Calculated properties

rhombohedral TaBiBa2O6, -1.6% uniaxial strain parallel to [11-20] by r2SCAN (remark: doubtful: the cells may differ in a second way, such as a distortion that only some of them made, so their differences needn't come from the stated change) => computed smallest direct gap 2.810 eV; vs measured: TaBiBa2O6 (R-3): band gap = 3.2 eV (film, 40 nm, optical absorption)
tetragonal SnTiBa2O6 (P4/mmm), -0.75% uniaxial strain parallel to [001] by r2SCAN => computed smallest direct gap 2.481 eV
monoclinic C2H2Cl4 (P2_1/c), at 2 GPa by MN12-SX => computed smallest direct gap 6.650 eV
8H-SiC by TM => computed smallest direct gap 2.777 eV; vs measured: SiC (cubic, F-43m): smallest direct gap = 6.0 eV (300 K)
Li2ZnSi (F-43m) by HSE06 => computed smallest direct gap 1.772 eV
trigonal ordered Ba0.5Sr0.5Sc2O4 (P-31m) by DSH => computed smallest direct gap 6.891 eV
trigonal PdCsO6Cl (P312) by DD-r2SCANH => computed smallest direct gap 3.623 eV
TiSn3S8 (R-3m), +2% biaxial strain in the (11-20) plane by rVV10 => computed smallest direct gap 0.476 eV
orthorhombic Ca2CdPBi (Cmc2_1) by GW (G₀W₀@r2SCAN) => computed smallest direct gap 1.102 eV
orthorhombic Cl (Fmmm) by r2SCAN0 => computed smallest direct gap 4.420 eV
trigonal ZrSrSO6 (P312) by DD-r2SCANH => computed smallest direct gap 5.335 eV
orthorhombic C4H10N2O4 (Pccn), -2% isotropic strain within the (010) plane by HSE06+D3(BJ) => computed smallest direct gap 7.047 eV
cubic antiperovskite Sr3SiO (Pm-3m) by TASK => computed smallest direct gap 0.664 eV; vs measured: Sr3SiO (Pnma): optical gap = 0.84 eV (from a Tauc plot for a direct gap, at room temperature, by diffuse reflectance, on a pressed powder)
tetragonal SnCa2O4 (I4/mmm) by TASK => computed smallest direct gap 5.341 eV; vs measured: SnCa2O4 (Pbam): band gap = 5.05 eV
wurtzstannite HgCu2GeS4, +2.25% isotropic strain within the (010) plane by HSE06 => computed smallest direct gap 1.146 eV, energy relative to the unstrained cell 7.664 meV/atom, mean in-plane stress, positive in tension 2.785 GPa; vs measured: unstrained HgCu2GeS4 (high-temperature orthorhombic, Pmn21): band gap = 1.6 eV
Bi2Se3 (P21/m) by optPBE-vdW => computed smallest direct gap 1.080 eV; vs measured: Bi2Se3 (tetradymite, R-3m): band gap = 0.27 eV (298 K)
orthorhombic TaSr4SbN2O6 (Amm2) by DD-PBE0 => computed smallest direct gap 4.451 eV, median energy of the optical transitions 9.908 eV
cubic NbAlSr2O6 (Fm-3m), -1.5% isotropic strain within the (001) plane by LAK => computed smallest direct gap 3.663 eV
monoclinic GeSi13 (Cm), +0.8% uniaxial strain parallel to [010] by HSE06@PBE => computed smallest direct gap 1.327 eV
orthorhombic ordered Sn0.25Ge0.75Te (Pmmm) by SCAN0 => computed smallest direct gap 0.483 eV
rhombohedral ZnCa4Se5 (R-3m) by HSE06 => computed smallest direct gap 2.957 eV
monoclinic WCa2SeO8 (P2/c), +2.25% uniaxial strain parallel to [100] by N12-SX => computed smallest direct gap 5.947 eV
monoclinic C26H20N2O4Se4 (C2/c) by DD-PBE0 => computed smallest direct gap 2.333 eV
cubic ordered Zr0.75Ti0.25O2 (P-43m) by MN15-L => computed smallest direct gap 4.474 eV